a learned potential, at 300 K with vibrations, on a structure that the potential relaxed and DFT didn't run on Mg2GeO4 (space group Fd-3m) finished: volume at 300 K with vibrations by a learned potential = 10.00 Å³ per atom; vs expt.: volume = 10.01 Å³/atom (diffraction)
a learned potential, at 300 K with vibrations, on a structure that the potential relaxed and DFT didn't run on D022 TaNi3 (space group I4/mmm) finished: volume at 300 K with vibrations by a learned potential = 12.19 Å³ per atom; vs expt.: volume = 12.26 Å³/atom (diffraction)